formula & symmetry & system & functional & calculated band gap [eV] & expt. \\
\hline
TiAl3-type TaGa3 & - & pressurized to 3 GPa & DFT (PBEsol) & 0.0 & - \\
Ge4SSe3 & Pm & +3.6% uniaxial strain parallel to [100] & DFT (r2SCAN) & 1.3 & GeS0.25Se0.75 (alloy, Pnma): band gap 1.27 eV (nanostructure, diffuse reflectance) \\
AlBSb2 & P-6m2 & - & rVV10 & 0.0 & - \\
GeSnO4 & Pmmm & - & hybrid DFT (HSE06) & 2.5 & - \\